Simulation summary

| formula | space group | experiment | functional | volume [Å³/atom] |
|---|---|---|---|---|
| Ca₆Al₇O₁₆F | I4̄2d | - | r2SCAN | 14 |
| Ta₃Te₂ | I4/mmm | - | vdW-DF-cx | 22 |
| Ag2SiSe3 | Cmc21 | - | r2SCAN | 25 |
| Er7Ni2Te2 | Imm2 | volume = 25.26 Å³/atom (110 K, diffraction) | r2SCAN+rVV10 | 25 |
| Y₆C₂O₂N | C2/m | - | HSE06 | 17 |
| Bi₂Cu₅B₄O₁₄ | P1̄ | - | r2SCAN+U | 12 |
| YMoN₂ | Pnma | - | r2SCAN | 12 |
| beta-NdIr₂Si₂ | - | - | r2SCAN | 17 |
| Sr₂CeO₄ (distrontium cerate) | Pbam | - | r2SCAN | 16 |
| Na₆CdI₈ | Fm3̄m | - | HSE06 | 36 |
| double perovskite tricalcium tungstate | - | volume = 12.91 Å³/atom (diffraction) | r2SCAN | 13 |
| Cu3InO6 | Cmmm | - | r2SCAN+U | 10 |